Simulation summary

cadmium gallium tantalum phosphide (Cd₂GaTaP₄) (Pmm2), Ge_Ga defect, 1 out of 4
functional: r2SCAN+rVV10
remark: doubtful: it includes the strain energy of another functional's geometry
substitutional energy: 0.82 eV

HfSn₃Te₂S₆, freestanding sheet
functional: optB88-vdW
remark: doubtful
work function: 5.60 eV

niobium (Im-3m)
functional: PBE
unit cell dimension a: 3.310 Å
lab value: a = 3.3 Å (293 K, X-ray diffraction)

cubic Laves phase ZrNi₂, V_Ni[0] defect, in the nickel-rich limit, using a cell of 24 atoms
functional: PBEsol
defect formation enthalpy ΔH_f: 2.57 eV

NbZrS2Te2 (P2/m), sheet, 1 layer
functional: r2SCAN+D3(BJ)
energy of cleavage: 0.43 J/m2

intermetallic Ir₂Al₉ (P2₁/c)
functional: PBE
unit cell dimension a: 6.395 Å
lattice parameter b: 6.472 Å
lattice constant c: 8.764 Å
ρ: 5.766 g/cc
mean nearest-neighbour distance: 2.539 Å
cell angle beta (conventional cell): 95.00 degrees
lab value: a = 6.378 Å (X-ray diffraction, on the paper's own axes)

boron subphosphide (R-3m), B_P[0] defect, 28 atoms/cell
functional: r2SCAN
remark: doubtful: the moment doesn't fit the electron count, so bands are partly filled on this k-mesh
total spin moment per cell: 1.151 Bohr magnetons
maximum local spin moment: 0.193 Bohr magnetons

wurtzite beryllium oxide (P6₃mc), (11-20) surface, film thickness 5.4 Å
functional: PBE
remark: doubtful: it includes the strain energy of another functional's geometry
surface energy per unit area: 1.78 J/m2